First-principles data

Formula & Symmetry & Case & experiment & Functional & Remark & Result \\
\hline
Mg4Ga2N & I41/amd & - & - & DFT-LDA & doubtful: it includes the strain energy of another functional's geometry & formation energy -0.39 eV/atom \\
hexagonal CuPd2Pt6 & P-6m2 & Ga(Pt) (next to 3 Cu and 9 Pt), 16.7% Ga-doped & - & LDA (VWN) & - & density of states within about 0.4 eV of the Fermi level 1.108 states/eV per atom \\
cubic ordered Hf0.5Ti0.5Cr2 & F-43m & Cr(Hf)^0, cell size N_atoms = 24 & - & r2SCAN+rVV10 & - & density of states within about 0.4 eV of the Fermi level 0.660 states/eV per atom \\
Zr2TaSi2 & P4/mbm & (100) surface, 17.1 Å film & - & HSE & - & density of states within about 0.2 eV of the Fermi level 0.486 states/eV per atom \\
monoclinic cobalt diantimonide & - & - & density 8.34 g/cm³ (300 K), a = 6.508, b = 6.388, c = 6.543 Å (powder, on the paper's own axes) & r²SCAN & - & density 8.354 g/cm³; mean distance to the nearest neighbour 2.523 Å; lattice constant a 6.486 Å; lattice constant b 6.376 Å; lattice constant c 6.522 Å; β of the conventional cell 116.9 ° \\
tetragonal magnesium aluminate (MgAl2O4) & I41/amd & - & - & r2SCAN+rVV10 & - & calculated widest gap near the Fermi level 6.158 eV; calculated gap between filled and empty levels 6.158 eV \\
orthorhombic Sc3As2S & Immm & - & - & r²SCAN & - & lattice constant a 3.811 Å; lattice constant b 5.394 Å; lattice constant c 11.44 Å; density 4.475 g/cm³; mean distance to the nearest neighbour 2.694 Å; shortest distance between two atoms 2.692 Å \\
orthorhombic Zn5VHf6 (010) surface & Cmmm & 6.9 Å thick layer & - & r²SCAN & doubtful & surface energy 1.84 J/m2 \\
Mg2Co4AsP3 & Amm2 & - & - & HSE & - & volume 12.8 Å³/atom \\
monoclinic Zr6C5 & C2/m & B(C) (site 1 of 3), 1 of 15 replaced & - & DFT-LDA & doubtful: it includes the strain energy of another functional's geometry & substitution energy 1.21 eV \\
Mg3La4Sc & - & (110) film, about 11 Å thick, with Y for the outermost La & - & SOGGA & - & density of states within about 0.2 eV of the Fermi level 1.448 states/eV per atom \\
trigonal CuNiCo2 & P3m1 & - & - & SevenNet-0 (machine-learned potential) & without LO-TO splitting & highest zone-center phonon 234 cm-1 \\
rhombohedral HfGe5N8 & R-3m & V(N)^0 (next to 3 Ge and 1 Hf), 28-atom supercell, referenced to the pure elements & - & DFT-LDA & doubtful: it includes the strain energy of another functional's geometry & formation energy 1.91 eV \\
monoclinic Al3N2P & Cm & P(Al)^0 (site 5 of 6), 36-atom supercell, referenced to the pure elements & - & PBEsol+D3 & doubtful: it includes the strain energy of another functional's geometry & formation energy 3.14 eV \\
rhombohedral potassium tantalate (KTaO3) & R-3 & - & - & GGA-PBEsol & - & lattice constant a 5.431 Å; lattice constant c 17.70 Å \\
CoCrP2 & P21/m & (010) surface, 7.7 Å film & - & r²SCAN & - & density of states within about 0.2 eV of the Fermi level 0.557 states/eV per atom; spin polarisation near the Fermi level 3.04 %; largest spin moment on one atom 2.205 μB \\
KNaTeBr6 & P312 & - & - & GGA-PBEsol & - & volume 36.1 Å³/atom \\
Sr2AgGe2 & C2/m & (001) surface, 9.8 Å film & - & GGA-PBEsol & - & work function 2.94 eV \\
monoclinic MoNbS3Se & Pm & nanosheet, layer count 1 & - & HSE06+D3(BJ) & - & calculated band gap 0.00 eV \\
TiMnFeAl & F-43m & Sn substituting for Al, 1 in 8 & - & r²SCAN & doubtful & lattice constant a 6.074 Å; mean distance from the doped site to its 8 nearest neighbours 2.698 Å; change in volume per atom 1.873 % \\
In3GaP3Sb & Amm2 & (010) surface, 20.9 Å film & - & DFT-LDA & doubtful: it includes the strain energy of another functional's geometry & surface energy 0.81 J/m2 \\
trigonal PdZrTe4 & P-3m1 & Te(Zr)^0, 24-atom supercell, referenced to the pure elements & - & r2SCAN+rVV10 & - & formation energy 3.93 eV \\
tetragonal SrGeN2 & I-42d & - & - & GGA-PBEsol & - & formation energy -0.66 eV/atom \\
copper(III) fluoride (CuF3) & - & Br(F) in a sheet, 1 of 24 replaced & - & MS1 & - & net spin moment of the cell 16 μB; largest spin moment on one atom 1.172 μB \\
tetragonal Al5NiHf & P4/mmm & Sc(Hf), 1 of 4 replaced & - & PET-OMAD-S (machine-learned potential) & - & substitution energy -0.47 eV \\
hexagonal RuSc6Se2 & P-62m & - & - & DFT-LDA & - & calculated band gap 0.00 eV \\
tetragonal Nb2TaSi2 (100) surface & P4/mbm & 13.4 Å thick layer & - & HSE & - & work function 4.29 eV \\
Cu3Au-type Ni3Mn & - & Li(Mn), 1 of 8 replaced & - & r2SCAN+rVV10 & - & density of states within about 0.4 eV of the Fermi level 0.696 states/eV per atom; spin polarisation near the Fermi level -30.11 %; net spin moment of the cell 39.97 μB; largest spin moment on one atom 3.620 μB \\
rhombohedral PtCu3RuTa & R3m & - & - & MACE-MPA-0 (machine-learned potential) & doubtful: the cell and its end members may not have kept one structure & energy of mixing from TaRuCu4 and TaRuPt4 in the F-43m structure -55.85 meV/atom \\
tetragonal BiSr4P2 & I-42d & Pb(Bi), 1 of 4 replaced & - & r²SCAN & - & lattice constant a 9.638 Å; lattice constant c 9.497 Å; mean distance from the doped site to its 8 nearest neighbours 3.488 Å; change in volume per atom 0.134 % \\
SnInPd4Ca2 & - & (10-10)-oriented film, ~8 Å thick, outermost Ca replaced by Eu & - & HSE & - & work function 3.25 eV \\
hexagonal GaMg (11-20) surface & P-6m2 & 9.5 Å thick layer & - & r²SCAN & doubtful & density of states within about 0.2 eV of the Fermi level 0.369 states/eV per atom \\